DFT results

formula; space group; system; method; remark; result; experiment
rutile (titanium(IV) oxide); -; -; optPBE-vdW; -; hole mass (harmonic mean over directions) 2.920 m_e; TiO2 (anatase, I41/amd): hole mass 0.8 m_e (298 K)
PdPtSi2; P4mm; -; MACE-MPA-0 (machine-learned potential); -; volume 14.3 Å³/atom; -
HfPd9Sn2; P4/mmm; -; LDA; -; volume 15.2 Å³/atom; -
L12 Fe3Al; Pm-3m; -; GGA-PBEsol; -; "density 6.925 g/cm³; mean distance to the nearest neighbour 2.545 Å; lattice constant a 3.600 Å; mean distance from the Fe site to its 12 nearest neighbours 2.545 Å"; Fe3Al (Fm-3m): density 6.7 g/cm³
Cu4Pt3; R3m; -; LDA; -; density of states within about 0.2 eV of the Fermi level 0.506 states/eV per atom; -
AgBaCrTe3; P2_1/m; (010)-layered antiferromagnetic order; MS1; -; calculated band gap 0.51 eV; -
SnSi3O8; Immm; -1.5% uniaxial strain along [100]; MACE-MPA-0 (machine-learned potential); -; "energy relative to the unstrained cell 3.117 meV/atom; uniaxial stress, positive in tension -7.284 GPa"; -
CdLi2STe; P3m1; biaxially strained by +4.5% in the (0001) plane; LDA; -; calculated band gap 1.39 eV; -
Co4GaHf3; P4/mmm; -; GGA-PBEsol; -; "density of states within about 0.2 eV of the Fermi level 0.836 states/eV per atom; spin polarisation near the Fermi level 1.96 %; largest spin moment on one atom 0.422 μB"; -
AgAlPdZn; P4/nmm; -; HSE; -; calculated band gap 0.00 eV; -
AsW; P4/nmm; -; RPA@r2SCAN; -; formation energy 0.09 eV/atom; -
BaHgI2O2Pb; Cm; -; LDA; -; hole mass (harmonic mean over directions) 1.240 m_e; -
BiSSc2; R-3m; -; r²SCAN; -; bulk modulus 80 GPa; -
MoO6Pb3; C2/m; -; GGA-PBEsol; -; calculated smallest direct gap 0.832 eV; -
C10H6Al2F4N4; C2/m; -; PBEsol+D3; doubtful: it includes the strain energy of another functional's geometry; formation energy -0.54 eV/atom; -
BiSe3Te; P2_1/m; -; LDA; -; density of states within about 0.2 eV of the Fermi level 0.389 states/eV per atom; -
Cl6InPbSc; P312; -; Hartree-Fock; -; calculated band gap 10.11 eV; -
GeTa; P6_3/mmc; -; AM05; doubtful: it includes the strain energy of another functional's geometry; energy relative to the P213 structure 174.8 meV/atom; -
AsCoZr; P4/nmm; -; r²SCAN; -; "density 7.041 g/cm³; mean distance to the nearest neighbour 2.571 Å; lattice constant a 4.370 Å; lattice constant c 5.559 Å; mean distance from the Co site to its 8 nearest neighbours 2.591 Å"; -
TaRu2RhAl2; P4mm; -; PET-OMat-S (machine-learned potential); -; bulk modulus 202 GPa; -
NbSe4Zr; P2/m; uniaxially strained by +3% along [001]; rev-vdW-DF2; -; volume 23.5 Å³/atom; -
BaO6SrZr2; P4/mmm; -; r²SCAN; -; volume 14.6 Å³/atom; -
Al2Co3Cu3; Amm2; biaxially strained by +1.5% in the (001) plane; GGA-PBEsol; -; "longest distance from Al to its first shell of neighbours 2.591 Å; strain normal to the (001) plane -1.336 %"; -
O2Sb2Se; Immm; 0.5 GPa; PET-OMAD-S (machine-learned potential); -; volume 20.3 Å³/atom; -
AsCrSe4; C2/m; ↑↑↓; r2SCAN+rVV10; -; net magnetic moment 0.13 μB/atom; -
Be2NaP3Zn2; R3m; ordered R3m structure with 50% unlike-atom pairs; r²SCAN; -; "median energy of the optical transitions 4.752 eV; energy relative to the R-3m order with 67% unlike pairs -15.85 meV/atom"; -
C10H14N4O3; P-1; 2 GPa; PBEsol+D3(BJ); -; mean electron effective mass 1.55 m_e; -
GeHfPt; Pnma; in the unit cell of WPtGe; HSE12s+SOC; -; density of states within about 0.4 eV of the Fermi level 0.197 states/eV per atom; -
CaGe4O9; C2; biaxially strained by +0.5% in the (010) plane; r²SCAN; -; volume 12.2 Å³/atom; -
arsenic(V) chloride; P6_3/mmc; -; MACE-MPA-0+D3(BJ) (machine-learned potential); without LO-TO splitting; highest zone-center phonon frequency 363 cm-1; -
Mo2O2ICl7; P1; at 1 GPa; HSE; -; calculated band gap 1.21 eV; -
C4H12Br6O4Ta2; P-1; biaxially strained by -1.5% in the (001) plane; SevenNet-l3i5+D3(BJ) (machine-learned potential); doubtful: it relaxed to a cell whose proportions differ from the given one's by over 8%; volume 14.2 Å³/atom; unstrained C4H12Br6O4Ta2 (P-1): volume 14.38 Å³/atom (100 K, diffraction)